compound; symmetry; case; theory; remark; result; measured
MgCd4S5; I-4; -; B3LYP; -; calculated electronic band gap 2.83 eV; -
BaCdPt2Ga; I-4m2; -; r²SCAN; -; lowest ω_opt(Γ) (< 0 if imaginary) 58.01 cm^-1; -
Pt3Hg2; P-3m1; -; AM05; -; density of states N(E) averaged over approximately E_F ± 0.2 eV 0.676 states/eV per atom; -
CsKSb2O4; C2; -; DFT-LDA; doubtful: it relaxed to a cell whose proportions differ from the given one's by over 8%; formation enthalpy -1.57 eV atom⁻¹; -
CdHgZn2Se4; P3m1; at 4 GPa; HSE; -; calculated electronic band gap 1.21 eV; -
AgMnInTe3; P1; +3% biaxial strain in the (100) plane; HSE; -; calculated electronic band gap 1.17 eV; -
Na2GeCl4; Cmmm; -; HSE; -; "density ρ 2.371 g/cm³; average nearest-neighbor distance ⟨d_NN⟩ 2.724 Å; unit cell dimension a 8.069 Å; lattice constant b 11.42 Å; unit cell dimension c 3.960 Å; Cl–neighbour distance averaged over the 4 closest atoms 2.785 Å"; -
1T-tantalum diselenide; P-3m1; -; rev-vdW-DF2; -; V/N 22.2 Å^3/atom; TaSe2 (P63/mmc): volume = 21.58 Å³/atom (diffraction)
Sn2Ge3; C2/m; -; revTPSS; -; calculated electronic band gap 0.00 eV; -
CH2N4; P1; at 2 GPa; HSE06+D3(BJ); -; calculated minimum direct energy gap 7.001 eV; -
FeCuO; P4/nmm; -; GGA-PBEsol; "not the ground state; doubtful"; compression modulus 87 GPa; -
CaH4O2Br2; C2/m; -; HSE; -; V/N 19.6 Å^3/atom; -
Ca4Mg4SeSTe6; Pm; -; GGA-PBEsol; -; calculated electronic band gap 1.74 eV; -
Ti2Pt2Ni2InAl; P-4m2; -; r²SCAN+SOC; -; density of states N(E) averaged over approximately E_F ± 0.2 eV 0.754 states/eV per atom; -
TaNiAl; Imma; on the lattice of TaAgAl; r²SCAN; -; "average nearest-neighbor distance ⟨d_NN⟩ 2.710 Å; average of the 6 shortest interatomic distances from the Ni site 2.581 Å"; -
YAgS2; P3m1; -; GGA-PBEsol; -; calculated electronic band gap 1.95 eV; -